We ran PBE on CoNiB2 in Pmn21 (-0.5% uniaxial strain along [100]) and found that its average volume per atom is 8 A^3/atom.

When rhombohedral NbVCB in R3m, no. 160 is calculated with r2SCAN+rVV10, the average volume per atom is 11 A^3/atom.

We ran MACE-MPA-0 (machine-learned potential) on tetragonal intermetallic PdAuAg6 in P4/mmm, no. 123 and found that its average volume per atom is 18 A^3/atom.

When Pt2Ge3 in P-3m1 is calculated with PBE, the average volume per atom is 18 A^3/atom.

When orthorhombic GeSi3 in Pmn21, no. 31 is calculated with GFN1-xTB (tight binding), the average volume per atom is 23 A^3/atom.

When L10 ZnNi (-1.6% (001) biaxial strain) is calculated with PBE, the average volume per atom is 12 A^3/atom. In experiments on unstrained ZnNi (P4/mmm), the volume is 12.19 Å³/atom (diffraction).

We ran PET-OMAD-S (machine-learned potential) on monoclinic Sc4GaAl3N8 (scandium gallium aluminum nitride) in Pm, no. 6 (-1% strain applied along the [100] axis) and found that its average volume per atom is 10 A^3/atom.

When SrCaZr2O6 in I-42m (+2% uniaxial strain along [001]) is calculated with rigid-ion Morse (force field), the average volume per atom is 14 A^3/atom.

When trigonal intermetallic Li2CoSn in P-3m1, no. 164 is calculated with PBE, the average volume per atom is 17 A^3/atom.

We ran MACE-MPA-0 (machine-learned potential) on SnHgS2 in R-3m and found that its average volume per atom is 23 A^3/atom.

When orthorhombic CsYCdSe3 (cesium yttrium cadmium selenide) in Cmcm, no. 63 (+2% (010) biaxial strain) is calculated with PBE, the average volume per atom is 34 A^3/atom. Experimentally, unstrained CsYCdSe3 (Cmcm) has a volume of 30.91 Å³/atom (153 K, diffraction).

We ran PBE on trigonal AlVC2 (aluminum vanadium carbide) in P3m1, no. 156 (+2% (0001) biaxial strain) and found that its average volume per atom is 12 A^3/atom.

We ran MACE-MPA-0 (machine-learned potential) on Pb3Ti2SnO9 in P4/mmm and found that its average volume per atom is 13 A^3/atom.

We ran PBE on tetragonal SrNi2As2 (strontium nickel arsenide) in I4/mmm, no. 139 and found that its average volume per atom is 18 A^3/atom.

When rhombohedral Al3In2P2As3 in R3m, no. 160 (-1.5% (11-20) biaxial strain) is calculated with PBEsol, the average volume per atom is 23 A^3/atom.

When cubic Zr2CuSe4 (zirconium copper selenide) in Fd-3m, no. 227 (+1% (110) biaxial strain) is calculated with GFN1-xTB (tight binding), the average volume per atom is 24 A^3/atom.